ZnCd3Te4 (P-43m) was studied in LDA (remark: doubtful), where its orientationally averaged electronic relative permittivity εr,∞ equals 9.685 and its polarization-averaged long-wavelength refractive index equals 3.112.

ordered Cs0.75Rb0.25H (Pm-3m) was studied in PBE, where its orientationally averaged electronic relative permittivity εr,∞ equals 3.085.

Within PBEsol, Ge2SiN4 (R3m) is found to have an orientationally averaged electronic relative permittivity εr,∞ of 6.345 and a polarization-averaged long-wavelength refractive index of 2.519.

Within PBEsol, vacancy-ordered double perovskite PtCs2Cl6 is found to have an orientationally averaged electronic relative permittivity εr,∞ of 3.237, a polarization-averaged long-wavelength refractive index of 1.799 and an optical anisotropy Δn (ne − no) of 0.000. As measured, PtCs2Cl6 (Fm-3m) has a refractive index of 1.757 (cubic I1_1, at 589 nm).

BiBaO2Cl (Cmcm) was studied in PBEsol, where its orientationally averaged electronic relative permittivity εr,∞ equals 4.306 and its polarization-averaged long-wavelength refractive index equals 2.075.

Within PBEsol, Ti2PbCaO6 (Pmm2) is found to have an orientationally averaged electronic relative permittivity εr,∞ of 5.788 and a polarization-averaged long-wavelength refractive index of 2.406.

BaSe2 (C2/c) was studied in PBE (remark: doubtful), where its orientationally averaged electronic relative permittivity εr,∞ equals 8.410 and its polarization-averaged long-wavelength refractive index equals 2.900.

Within r²SCAN+D3(BJ), ordered AgBr0.25Cl0.75 (P-43m) is found to have an orientationally averaged electronic relative permittivity εr,∞ of 3.695, a polarization-averaged long-wavelength refractive index of 1.922 and an optical anisotropy Δn (ne − no) of 0.000.

rhombohedral AlLaO3 was studied in PBEsol, where its orientationally averaged electronic relative permittivity εr,∞ equals 4.756, its polarization-averaged long-wavelength refractive index equals 2.181 and its optical anisotropy Δn (ne − no) equals -0.019. In experiments on it, the electronic permittivity is 4.51 (perovskite, single crystal, FTIR reflectivity with factorized TO-LO fit) and the refractive index is 2 (single crystal, at 611 nm).

Within PBEsol, vacancy-ordered double perovskite PtRb2Cl6 (Fm-3m) is found to have an orientationally averaged electronic relative permittivity εr,∞ of 3.355, a polarization-averaged long-wavelength refractive index of 1.832 and an optical anisotropy Δn (ne − no) of 0.000. In the lab, it shows a refractive index of 1.817 (powder, at 589 nm, grain immersion in white light).

Within PBEsol, GaLiCs2HF5 (Cm) is found to have an orientationally averaged electronic relative permittivity εr,∞ of 2.416 and a polarization-averaged long-wavelength refractive index of 1.554.

Within PBEsol, TaGaCaSrO6 (I-4) is found to have an orientationally averaged electronic relative permittivity εr,∞ of 4.574, a polarization-averaged long-wavelength refractive index of 2.139 and an optical anisotropy Δn (ne − no) of 0.028.